First-principles data

Ba2(AsO4)F (C2/m) / r2SCAN / V/N 16.7 Å^3/atom
GaV<sub>2</sub>O<sub>4</sub> (P2/c) / r2SCAN+U / total magnetic moment per atom 0.00 μB per atom
TaGe<sub>9</sub> (Cmmm) / r2SCAN / ΔE<sub>f</sub> 0.02 eV per atom
In<sub>6</sub>ReO<sub>12</sub> (R-3) / HSE06 / ΔE<sub>f</sub> -1.57 eV per atom
Sc<sub>3</sub>Si (Pnma) / r2SCAN (remark: the magnetic order is undecided) / total magnetic moment per atom 0.00 μB per atom
Ni3AlAs2 (P-3m1) / the learned potential PET-OMATPES, at its own relaxed structure and not DFT's / mean atomic volume of the MLFF-optimized structure 13.61 Å^3/atom / MLIP formation energy (MLIP-relaxed structures) -0.308 eV per atom / formation energy with respect to competing phases, with relaxations and energies from the same ML interatomic potential 122 meV per atom
Bi2Sb2Se3 (R-3m) / r2SCAN+D4 / modulus of elasticity in shear 19 GPa / Young's modulus 49 GPa
rhodium sesquisulfide (R-3) / r2SCAN / total magnetic moment per atom 0.00 μB per atom
InIr2O6 (P21/m) / HSE06 / calculated bandgap 0.63 eV
BaMgSb<sub>2</sub> (Pnma), (410) surface plane / r2SCAN+rVV10 / specific surface energy 0.58 J/m2
monoclinic nitrogen tetroxide, (20-1) surface plane / r2SCAN+rVV10 / specific surface energy 0.15 J/m2
Ru2VO4F2 (Pnnm) / r2SCAN+U / ΔE<sub>f</sub> -1.83 eV per atom
SrPbSn (P2/m) / r2SCAN+rVV10 / V/N 33.4 Å^3/atom
Mo<sub>4</sub>C (P-3m1) / r2SCAN / ΔE<sub>f</sub> 0.22 eV per atom
MnCo<sub>2</sub>Al<sub>8</sub> (Cmmm) / r2SCAN / max. atomic moment 2.68 μ_B / magnetization 0.19 T / magnitude of the spin polarization at the Fermi level 10 % / E(lowest non-FM order) − E(FM) 7 meV per magnetic atom
LiFeSi<sub>2</sub>O<sub>6</sub> (I-42d) / r2SCAN+U / ρ 2.83 g/cm³ / energy relative to competing phases 85 meV per atom
ZnRh2SnO6 (Cm) / r2SCAN+rVV10 / energy relative to competing phases 42 meV per atom
CaMg<sub>2</sub>Ga<sub>2</sub>N<sub>4</sub> (Cm) / r2SCAN / V/N 12.5 Å^3/atom
Cd<sub>3</sub>SeS<sub>2</sub> (P-3m1), (01-13) surface plane / r2SCAN+rVV10 / specific surface energy 0.57 J/m2
Sc2GaN3 (R3m) / r2SCAN / V/N 11.7 Å^3/atom
Sb<sub>2</sub>SiSe<sub>7</sub> (P1) / r2SCAN+rVV10 / calculated bandgap 0.71 eV
Mn(SCN)2 (C2/m) / r2SCAN+rVV10 / V/N 17.4 Å^3/atom; vs observed: volume = 18.02 Å³/atom (2 K, diffraction)
Mn3S4 (Cmmm) / r2SCAN+rVV10 / V/N 17.8 Å^3/atom
Ti4CuO2 (Cmcm), (131) surface / r2SCAN / specific surface energy 1.86 J/m2